DFT results

Cs4Ag3F12 (space group #204) was studied in PBE, where its maximum atomic magnetic moment μ_max equals 0.16 μ_B, its magnetization equals 0.03 T, its absolute spin polarisation at the Fermi level equals 99 % and its magnetic energy difference ΔE = E_other − EFM (lowest-energy other order) equals 2 meV per magnetic atom.
Within r²SCAN, ScMoFeB2 (space group #65) (remark: the magnetic order is undecided) is found to have a maximum atomic magnetic moment μ_max of 1.98 μ_B, a magnetization of 0.34 T, an absolute spin polarisation at the Fermi level of 18 % and a magnetic energy difference ΔE = E_other − EFM (lowest-energy other order) of 0.9 meV per magnetic atom.
UPTe (space group #139) was studied in PBE, where its maximum atomic magnetic moment μ_max equals 1.64 μ_B, its magnetization equals 0.00 T, its absolute spin polarisation at the Fermi level equals 0.0 % and its magnetic energy difference ΔE = E_other − EFM (lowest-energy other order) equals -9 meV per magnetic atom. In experiments on it, the ordered moment is 1.44 μB (for U, at liquid helium temperature, by neutron diffraction) and the saturation moment per atom is 0.4567 μB (5 K, spontaneous moment from easy-axis magnetisation).
GdB2C (space group #51) was studied in r²SCAN, where its maximum atomic magnetic moment μ_max equals 6.92 μ_B, its magnetization equals 0.00 T, its absolute spin polarisation at the Fermi level equals 0.0 % and its magnetic energy difference ΔE = E_other − EFM (lowest-energy other order) equals -10 meV per magnetic atom.
KNiO2 (space group #122) was studied in r²SCAN, where its maximum atomic magnetic moment μ_max equals 1.66 μ_B, its magnetization equals 0.00 T and its magnetic energy difference ΔE = E_other − EFM (lowest-energy other order) equals -186.7 meV per magnetic atom.
Within r²SCAN, MnTaN (space group #129) is found to have a maximum atomic magnetic moment μ_max of 2.92 μ_B, a magnetization of 0.00 T, an absolute spin polarisation at the Fermi level of 0.0 % and a magnetic energy difference ΔE = E_other − EFM (lowest-energy other order) of -72 meV per magnetic atom.
RuV2O6 (space group #4) was studied in r²SCAN, where its maximum atomic magnetic moment μ_max equals 0.65 μ_B, its magnetization equals 0.00 T, its absolute spin polarisation at the Fermi level equals 100 % and its magnetic energy difference ΔE = E_other − EFM (lowest-energy other order) equals -231 meV per magnetic atom.
Within r²SCAN, Na2CoFeO4 (space group #10) is found to have a maximum atomic magnetic moment μ_max of 3.92 μ_B, a magnetization of 0.00 T and a magnetic energy difference ΔE = E_other − EFM (lowest-energy other order) of -1 meV per magnetic atom.
Within r²SCAN, Y2MnCo3 (space group #166) is found to have a maximum atomic magnetic moment μ_max of 3.35 μ_B, a magnetization of 0.76 T, an absolute spin polarisation at the Fermi level of 51 % and a magnetic energy difference ΔE = E_other − EFM (lowest-energy other order) of 74 meV per magnetic atom.
Within r²SCAN, CaFeN2 (space group Pna21) is found to have a maximum atomic magnetic moment μ_max of 2.14 μ_B, a magnetization of 0.00 T, an absolute spin polarisation at the Fermi level of 0.0 % and a magnetic energy difference ΔE = E_other − EFM (lowest-energy other order) of -242.6 meV per magnetic atom.
Ag3Ni2F7 (space group #71) was studied in r²SCAN+U, where its maximum atomic magnetic moment μ_max equals 1.73 μ_B, its magnetization equals 0.00 T and its magnetic energy difference ΔE = E_other − EFM (lowest-energy other order) equals -14 meV per magnetic atom.
CaMn4O8 (space group #12) was studied in r²SCANh, where its maximum atomic magnetic moment μ_max equals 3.29 μ_B, its magnetization equals 0.00 T and its magnetic energy difference ΔE = E_other − EFM (lowest-energy other order) equals -4 meV per magnetic atom.